Calculated properties

formula  space group  system  theory  remark  computed band gap [eV]  measured
Sb$_{2}$Te$_{3}$ (antimony telluride)  R$\bar{3}$m  (0001) in-plane biaxial strain of +2%  PBEsol+D3(BJ)  -  0.00  unstrained Sb2Te3 (tetradymite, R-3m): band gap = 0.3 eV (298 K)
Sn$_{2}$ZnMgO$_{6}$  R3  -  HSE06@PBE  -  3.51  -
ZnHgSeTe  R3m  (0001) in-plane biaxial strain of +2.4%  AM05  -  0.00  -
CaCu5  P6/mmm  +1% biaxial strain in the (11-20) plane  DFT-PBEsol  -  0.00  -
ZnSnO$_{2}$  R$\bar{3}$m  -  rev-vdW-DF2  -  0.36  -
PdPtSi$_{2}$  Pmc2$_{1}$  uniaxial strain ε = +2% along [001]  revTPSS  -  0.00  -
YPtSb (yttrium platinum antimonide)  F$\bar{4}$3m  -  DFT-HSE06  -  0.78  band gap = 0.16 eV (high-temperature resistivity)
Sn$_{3}$Zr$_{3}$N$_{8}$  R3  -  DFT-r2SCAN  -  1.48  -
Ti$_{2}$ZrGeO$_{8}$  Cm  -  DFT (LDA)  -  2.51  -
WTe$_{2}$ (tungsten ditelluride)  -  2D form, in-plane uniaxial ε = +1.6%, ⊥ shortest lattice translation, other dimensions kept constant  HSE06@PBE  -  1.55  -
ZrS$_{2}$ (zirconium disulfide)  P$\bar{3}$m1  -  DFT-HSE06  -  1.43  band gap = 1.68 eV (1T octahedral layered)
hexagonal BaZrSe3  P63/mmc  -  DFT-HSE06  doubtful: the step to a band edge, which was taken from another method's bands, may not hold here  0.00  -
Al$_{3}$Ni$_{3}$Zr$_{2}$Hf  Amm2  (001) in-plane biaxial strain of +2.25%  DFT-PBE  -  0.00  -
Si$_{3}$Ge$_{2}$Sn  Imm2  uniaxial strain ε = -0.8% along [100]  PBE0  doubtful: the step to a band edge, which was taken from another method's bands, may not hold here  1.60  -
SnSiGe$_{2}$  P31m  -  DFT-PBEsol  -  0.00  -
indium gallium aluminum oxide (In$_2$GaAlO$_6$)  P$\bar{6}$m2  +2% (0001) biaxial strain  DFT-PBEsol  -  1.46  -